{"compound": "wolframite-type WNiO4", "system": "+4.5% strain applied along the [010] axis", "method": "HSE", "length of lattice vector a [angstrom]": 4.543, "cell length b [angstrom]": 5.929, "c [angstrom]": 4.866, "mass density [g cm⁻³]": 7.768, "average distance from each atom to its closest neighbor [angstrom]": 1.869, "shortest O nearest-neighbour distance [angstrom]": 1.798, "experiment": "WNiO4 (monoclinic wolframite, P2/c): a = 4.599, c = 4.907 Å (diffraction, on the paper's own axes)"}
{"compound": "Sn2TiS2Se4", "space_group": "P3m1", "system": "under 3 GPa", "method": "r2SCAN+rVV10", "length of lattice vector a [angstrom]": 3.648, "c [angstrom]": 17.33, "mass density [g cm⁻³]": 5.529, "average distance from each atom to its closest neighbor [angstrom]": 2.585, "Ti-site bond length averaged over the 6 nearest neighbours [angstrom]": 2.566}
{"compound": "WSrBa2O6", "space_group": "C2/m", "method": "HSE", "length of lattice vector a [angstrom]": 10.43, "cell length b [angstrom]": 6.035, "c [angstrom]": 6.130, "mass density [g cm⁻³]": 6.738, "average distance from each atom to its closest neighbor [angstrom]": 2.127, "β (conventional cell) [deg]": 124.9}
{"compound": "Ga3InP2Sb2", "space_group": "Cmm2", "system": "-3% strain applied along the [100] axis", "method": "r²SCAN", "length of lattice vector a [angstrom]": 8.059, "cell length b [angstrom]": 8.370, "c [angstrom]": 5.995, "mass density [g cm⁻³]": 5.170, "average distance from each atom to its closest neighbor [angstrom]": 2.483, "shortest Sb nearest-neighbour distance [angstrom]": 2.613}